Computed values

Q: What does PET-MAD-S 1.6+D3(BJ) (machine-learned potential) give for InSeF (C2/m)?
A: The Voigt–Reuss–Hill shear modulus is 12.31 GPa, the isotropic Young's modulus in the Voigt–Reuss–Hill (VRH) scheme is 32.25 GPa and the Voigt-Reuss-Hill Poisson ratio ν_VRH is 0.310.

Q: What does MACE-MPA-0 (machine-learned potential) give for orthorhombic La₂Cu₂Ga (Immm, #71) (remark: doubtful: it relaxed to a cell whose proportions differ from the given one's by over 8%)?
A: The Voigt–Reuss–Hill shear modulus is 16.35 GPa, the isotropic Young's modulus in the Voigt–Reuss–Hill (VRH) scheme is 44.35 GPa, the Voigt-Reuss-Hill Poisson ratio ν_VRH is 0.356, the longitudinal sound velocity v_l (polycrystalline) is 3.221 km/s, the v_t (polycrystal) is 1.522 km/s and the Debye temperature from elastic wave velocities is 181.0 K.

Q: What does PET-OMat-S (machine-learned potential) give for monoclinic Ti₃CuGa₃ (C2/m, #12)?
A: The Voigt–Reuss–Hill shear modulus is 55.59 GPa, the isotropic Young's modulus in the Voigt–Reuss–Hill (VRH) scheme is 143.9 GPa, the Voigt-Reuss-Hill Poisson ratio ν_VRH is 0.294, the longitudinal sound velocity v_l (polycrystalline) is 5.493 km/s, the v_t (polycrystal) is 2.967 km/s and the Debye temperature from elastic wave velocities is 394.3 K.

Q: What does r²SCAN give for monoclinic W₂NiIr₃Co₂ (Pm, #6)?
A: The Voigt–Reuss–Hill shear modulus is 151.9 GPa, the isotropic Young's modulus in the Voigt–Reuss–Hill (VRH) scheme is 395.7 GPa, the maximum zone-centre vibrational frequency of the computational cell is 252.6 cm^-1, the Voigt-Reuss-Hill Poisson ratio ν_VRH is 0.303, the longitudinal sound velocity v_l (polycrystalline) is 5.499 km/s and the v_t (polycrystal) is 2.924 km/s.

Q: What does PBEsol give for rhombohedral In₆AlP₅Sb₂ (R3m, #160)?
A: The Voigt–Reuss–Hill shear modulus is 26.63 GPa, the isotropic Young's modulus in the Voigt–Reuss–Hill (VRH) scheme is 69.40 GPa, the stiffness matrix element C11 is 97.04 GPa, the stiffness matrix element C12 is 42.18 GPa and the stiffness matrix element C13 is 34.55 GPa.

Task: estimate the PET-OMAD-S (machine-learned potential) result for hexagonal V₄C₂PS (P6̄m2, #187).
Answer: Voigt–Reuss–Hill shear modulus 138.9 GPa, isotropic Young's modulus in the Voigt–Reuss–Hill (VRH) scheme 342.0 GPa, stiffness matrix element C11 370.1 GPa, stiffness matrix element C12 106.0 GPa, stiffness matrix element C13 152.2 GPa and stiffness matrix element C33 351.2 GPa

Task: estimate the PET-OMAD-S (machine-learned potential) result for rhombohedral In₅Al₂P₅Sb₂ (R3m, #160).
Answer: Voigt–Reuss–Hill shear modulus 27.67 GPa, isotropic Young's modulus in the Voigt–Reuss–Hill (VRH) scheme 71.98 GPa, stiffness matrix element C11 101.2 GPa, stiffness matrix element C12 42.30 GPa, stiffness matrix element C13 34.75 GPa and stiffness matrix element C33 115.5 GPa

Q: What does PET-OMAD-S (machine-learned potential) give for TaWMo2 (Immm)?
A: The Voigt–Reuss–Hill shear modulus is 90.37 GPa, the isotropic Young's modulus in the Voigt–Reuss–Hill (VRH) scheme is 241.8 GPa, the Voigt-Reuss-Hill Poisson ratio ν_VRH is 0.338, the longitudinal sound velocity v_l (polycrystalline) is 5.046 km/s, the v_t (polycrystal) is 2.497 km/s and the Debye temperature from elastic wave velocities is 331.5 K.

Task: estimate the SevenNet-l3i5 (machine-learned potential) result for tetragonal Zr₂Ni₂Ag (P4/mbm, #127).
Answer: Voigt–Reuss–Hill shear modulus 40.66 GPa, isotropic Young's modulus in the Voigt–Reuss–Hill (VRH) scheme 111.0 GPa, stiffness matrix element C11 188.1 GPa, stiffness matrix element C12 118.1 GPa, stiffness matrix element C13 112.3 GPa and stiffness matrix element C33 173.3 GPa

Task: estimate the PET-MAD-S 1.6 (machine-learned potential) result for monoclinic Na₂Pb₂S₃ (C2/m, #12).
Answer: Voigt–Reuss–Hill shear modulus 13.71 GPa, isotropic Young's modulus in the Voigt–Reuss–Hill (VRH) scheme 34.74 GPa, Voigt-Reuss-Hill Poisson ratio ν_VRH 0.267, longitudinal sound velocity v_l (polycrystalline) 3.075 km/s, v_t (polycrystal) 1.733 km/s and Debye temperature from elastic wave velocities 187.0 K

Task: estimate the PET-OMat-S (machine-learned potential) result for monoclinic Y₂CuAgSe₄ (Pm, #6).
Answer: Voigt–Reuss–Hill shear modulus 21.93 GPa, isotropic Young's modulus in the Voigt–Reuss–Hill (VRH) scheme 57.09 GPa, maximum zone-centre vibrational frequency of the computational cell 202.0 cm^-1, energy of mixing ΔE_mix (reference states: YCuSe₂ and YAgSe₂, both in space group P2/m) 12.28 meV per atom, Voigt-Reuss-Hill Poisson ratio ν_VRH 0.302 and longitudinal sound velocity v_l (polycrystalline) 3.734 km/s

Q: What does PET-OMAD-S+D3(BJ) (machine-learned potential) give for monoclinic Sb₆STe₈ (Cm, #8)?
A: The Voigt–Reuss–Hill shear modulus is 20.22 GPa, the isotropic Young's modulus in the Voigt–Reuss–Hill (VRH) scheme is 52.98 GPa and the Voigt-Reuss-Hill Poisson ratio ν_VRH is 0.310.

Task: estimate the EAM (force field) result for monoclinic Pd₂Ag₅ (C2/m, #12).
Answer: Voigt–Reuss–Hill shear modulus 36.50 GPa, isotropic Young's modulus in the Voigt–Reuss–Hill (VRH) scheme 99.05 GPa, Voigt-Reuss-Hill Poisson ratio ν_VRH 0.357, longitudinal sound velocity v_l (polycrystalline) 3.861 km/s, v_t (polycrystal) 1.823 km/s and Debye temperature from elastic wave velocities 241.1 K

Task: estimate the PET-OMAD-S (machine-learned potential) result for tetragonal MgNb₂Ir₃ (P4/mmm, #123).
Answer: Voigt–Reuss–Hill shear modulus 76.09 GPa, isotropic Young's modulus in the Voigt–Reuss–Hill (VRH) scheme 202.7 GPa, stiffness matrix element C11 319.7 GPa, stiffness matrix element C12 109.5 GPa, stiffness matrix element C13 173.4 GPa and stiffness matrix element C33 255.4 GPa

Q: What does MACE-MPA-0 (machine-learned potential) give for tetragonal SrScHfPt₂ (I4̄m2, #119)?
A: The Voigt–Reuss–Hill shear modulus is 31.45 GPa, the isotropic Young's modulus in the Voigt–Reuss–Hill (VRH) scheme is 83.35 GPa, the stiffness matrix element C11 is 122.5 GPa, the stiffness matrix element C12 is 51.37 GPa, the stiffness matrix element C13 is 63.63 GPa and the stiffness matrix element C33 is 113.5 GPa.

Q: What does PBEsol give for cubic Cs₂KIrH₆ (Fm3̄m, #225)?
A: The Voigt–Reuss–Hill shear modulus is 12.85 GPa, the isotropic Young's modulus in the Voigt–Reuss–Hill (VRH) scheme is 32.94 GPa, the stiffness matrix element C11 is 38.01 GPa, the stiffness matrix element C12 is 18.69 GPa and the stiffness matrix element C44 is 15.56 GPa.

Q: What does SevenNet-0 (machine-learned potential) give for hexagonal Sc₄InSnC₂ (P6̄m2, #187)?
A: The Voigt–Reuss–Hill shear modulus is 32.73 GPa, the isotropic Young's modulus in the Voigt–Reuss–Hill (VRH) scheme is 87.59 GPa, the stiffness matrix element C11 is 133.3 GPa, the stiffness matrix element C12 is 63.88 GPa, the stiffness matrix element C13 is 66.12 GPa and the stiffness matrix element C33 is 154.2 GPa.

In experiments on GeO2 (P3221), the C11 is 68.1 GPa (single crystal, Brillouin scattering), the C12 is 25.1 GPa (single crystal, Brillouin scattering), the C13 is 32 GPa (single crystal, Brillouin scattering) and the C33 is 118 GPa (single crystal, Brillouin scattering). In experiments on GeO2 (amorphous), the Young's modulus is 43 GPa. In experiments on GeO2 (tetragonal, P42/mnm), the shear modulus is 150 GPa.
Task: estimate the r²SCAN result for quartz-type GeO₂.
Answer: Voigt–Reuss–Hill shear modulus 26.05 GPa, isotropic Young's modulus in the Voigt–Reuss–Hill (VRH) scheme 65.23 GPa, stiffness matrix element C11 64.09 GPa, stiffness matrix element C12 25.93 GPa, stiffness matrix element C13 28.71 GPa and stiffness matrix element C33 113.6 GPa

Q: What does MACE-MPA-0 (machine-learned potential) give for Zr2CrWTa4C8 (P-1)?
A: The Voigt–Reuss–Hill shear modulus is 188.8 GPa, the isotropic Young's modulus in the Voigt–Reuss–Hill (VRH) scheme is 471.9 GPa, the maximum zone-centre vibrational frequency of the computational cell is 691.9 cm^-1, the energy of mixing ΔE_mix (reference states: ZrCrTa₂C₄ and ZrWTa₂C₄, both in space group C2/m) is -8.203 meV per atom, the Voigt-Reuss-Hill Poisson ratio ν_VRH is 0.250 and the longitudinal sound velocity v_l (polycrystalline) is 7.033 km/s.

Experiment gives GeS2 (amorphous) a shear modulus of 6.06 GPa (glass, listed for glass transition range) and a Young's modulus of 20 GPa.
Task: estimate the MACE-MPA-0 (machine-learned potential) result for GeS₂-II.
Answer: Voigt–Reuss–Hill shear modulus 14.63 GPa, isotropic Young's modulus in the Voigt–Reuss–Hill (VRH) scheme 36.05 GPa, stiffness matrix element C11 43.09 GPa, stiffness matrix element C12 0.37 GPa, stiffness matrix element C13 20.12 GPa and stiffness matrix element C33 41.90 GPa

Task: estimate the SevenNet-l3i5 (machine-learned potential) result for trigonal Sr₆NiPt (P312, #149).
Answer: Voigt–Reuss–Hill shear modulus 6.81 GPa, isotropic Young's modulus in the Voigt–Reuss–Hill (VRH) scheme 17.75 GPa, maximum zone-centre vibrational frequency of the computational cell 149.4 cm^-1, energy of mixing ΔE_mix (reference states: Sr₃Pt and Sr₃Ni, both in space group P6322) -3.016 meV per atom, Voigt-Reuss-Hill Poisson ratio ν_VRH 0.304 and longitudinal sound velocity v_l (polycrystalline) 2.538 km/s

Q: What does PET-MAD-S 1.6 (machine-learned potential) give for monoclinic Fr₂Tl₃I₅ (C2/m, #12)?
A: The Voigt–Reuss–Hill shear modulus is 4.23 GPa, the isotropic Young's modulus in the Voigt–Reuss–Hill (VRH) scheme is 11.21 GPa, the Voigt-Reuss-Hill Poisson ratio ν_VRH is 0.324, the longitudinal sound velocity v_l (polycrystalline) is 1.710 km/s, the v_t (polycrystal) is 0.872 km/s and the Debye temperature from elastic wave velocities is 78.68 K.

Q: What does PET-OMAD-S (machine-learned potential) give for orthorhombic Ti₅Re₃ (Pmm2, #25)?
A: The Voigt–Reuss–Hill shear modulus is 68.68 GPa, the isotropic Young's modulus in the Voigt–Reuss–Hill (VRH) scheme is 180.9 GPa, the Voigt-Reuss-Hill Poisson ratio ν_VRH is 0.317, the longitudinal sound velocity v_l (polycrystalline) is 4.866 km/s, the v_t (polycrystal) is 2.520 km/s and the Debye temperature from elastic wave velocities is 338.2 K.

Task: estimate the GFN1-xTB (tight binding) result for Bi4SSe5 (Cm).
Answer: Voigt–Reuss–Hill shear modulus 18.71 GPa, isotropic Young's modulus in the Voigt–Reuss–Hill (VRH) scheme 49.35 GPa, maximum zone-centre vibrational frequency of the computational cell 264.6 cm^-1 and Voigt-Reuss-Hill Poisson ratio ν_VRH 0.319